Computed values

[r²SCAN] HfNbN₂ (hafnium niobium nitride) [P3̄m1, No. 164], with the lattice vectors of HfZrN₂ (remark: doubtful): density of states within about 0.2 eV of the Fermi energy = 0.164 states/eV per atom
[PBE+SOC] S1 Se1 Ti1 [P3m1, No. 156]: density of states within about 0.2 eV of the Fermi energy = 0.255 states/eV per atom, average vF = 3.604 10⁵ m/s
[LDA] wolfram [Im3̄m, No. 229]: density of states within about 0.2 eV of the Fermi energy = 0.474 states/eV per atom, average vF = 8.344 10⁵ m/s, Hill-averaged shear modulus GH = 156.9 GPa, Hill-averaged Young's modulus = 407.3 GPa, single-crystal elastic constant C11 = 560.2 GPa, single-crystal elastic constant C12 = 223.2 GPa [experiment: shear modulus 160 GPa (298 K, annealed), Young's modulus 407 GPa (bcc, 298 K), C11 501 GPa (cubic, single crystal, 293 K), C12 198 GPa (cubic, single crystal, 293 K)]
[r²SCAN] W-Ag compound W₄Ag₃ [Fmm2, No. 42], -4.5% strain applied along the [001] axis: density of states within about 0.2 eV of the Fermi energy = 0.568 states/eV per atom, E_strain = 24.10 meV per atom, uniaxial normal stress (compression negative) = -10.22 GPa
[r²SCAN] B2 ruthenium monoaluminide [Pm3̄m, No. 221], with the lattice vectors of RuSi: density of states within about 0.2 eV of the Fermi energy = 0.685 states/eV per atom, average vF = 6.293 10⁵ m/s, Hill-averaged shear modulus GH = 146.1 GPa, Hill-averaged Young's modulus = 376.9 GPa, single-crystal elastic constant C11 = 453.8 GPa, single-crystal elastic constant C12 = 220.5 GPa [experiment: unstrained RuAl (Pm-3m): shear modulus 106 GPa (polycrystal, experimental column of Table 8), Young's modulus 267 GPa]
[r²SCAN] Au-Ag-Tl compound AuAgTl₆ [R3̄m, No. 166] (remark: doubtful): density of states within about 0.2 eV of the Fermi energy = 0.435 states/eV per atom
[revPBE] Ti₃NbN₄ (titanium niobium nitride) [Cmmm, No. 65]: density of states within about 0.2 eV of the Fermi energy = 0.420 states/eV per atom
[PBEsol] Y-Nb-Mo compound YNbMo₄ [F4̄3m, No. 216]: density of states within about 0.2 eV of the Fermi energy = 0.550 states/eV per atom
[r²SCAN] La₃ScN (lanthanum scandium nitride) [Pm3̄m, No. 221]: density of states within about 0.2 eV of the Fermi energy = 0.994 states/eV per atom
[PBE+D3(BJ)] Ag1 As1 O2 [P4mm, No. 99] (remark: doubtful): density of states within about 0.2 eV of the Fermi energy = 0.107 states/eV per atom
[revTPSS] C1 N1 Nb1 Zr1 [R3m, No. 160]: density of states within about 0.2 eV of the Fermi energy = 0.333 states/eV per atom, average vF = 6.624 10⁵ m/s
[LDA] dyscrasite (Ag₃Sb) [Pmm2, No. 25], shear strain of +1.5% between the [001] and [010] directions: density of states within about 0.2 eV of the Fermi energy = 0.271 states/eV per atom, average vF = 9.838 10⁵ m/s, E_strain = 0.401 meV per atom, shear component of the stress tensor = 0.476 GPa
[PBEsol] YFeS3 [Pm-3m]: density of states within about 0.2 eV of the Fermi energy = 0.860 states/eV per atom, DOS spin polarization near EF = -69.61 %, maximum site-projected spin moment = 2.176 Bohr magnetons
[rev-vdW-DF2] Al2 Ge2 Te5 [P3̄m1, No. 164], at 4 GPa (remark: doubtful): density of states within about 0.2 eV of the Fermi energy = 0.151 states/eV per atom
[r²SCAN] NbSSe, sheet, on the lattice of MoSSe: density of states within about 0.2 eV of the Fermi energy = 0.862 states/eV per atom
[PBEsol] Ni-Cu-In compound NiCuIn₃ [P3m1, No. 156]: density of states within about 0.2 eV of the Fermi energy = 0.264 states/eV per atom